Task: estimate the DFT-HSE06 result for a neutral O interstitial in LaZn5Ga7 (C2) (26-atom cell).
Answer: density of states within about 0.4 eV of the Fermi level 0.308 states/eV per atom

Q: What does PBE0 give for AlFeF$_{6}$ (R$\bar{3}$, No. 148)?
A: The computed widest gap near the Fermi level is 6.380 eV, the computed gap between filled and empty levels is 6.380 eV and the largest spin moment on one atom is 4.310 μB.

In the lab, NbCuO3 (C2/m) shows a volume of 13.54 Å³/atom (diffraction).
Q: What does DFT-r2SCAN give for NbCuO$_{3}$ (P$\bar{1}$, No. 2)?
A: The volume is 12.5 Å³ per atom.

Q: What does LC-ωPBE give for sulfur incorporated on the oxygen sublattice (SO) (5-fold site) in orthorhombic potassium niobate (with 4.17% sulfur) (remark: doubtful: the cells may differ in a second way, such as a distortion that only some of them made, so their differences needn't come from the stated change)?
A: The computed widest gap near the Fermi level is 8.424 eV and the computed gap between filled and empty levels is 8.424 eV.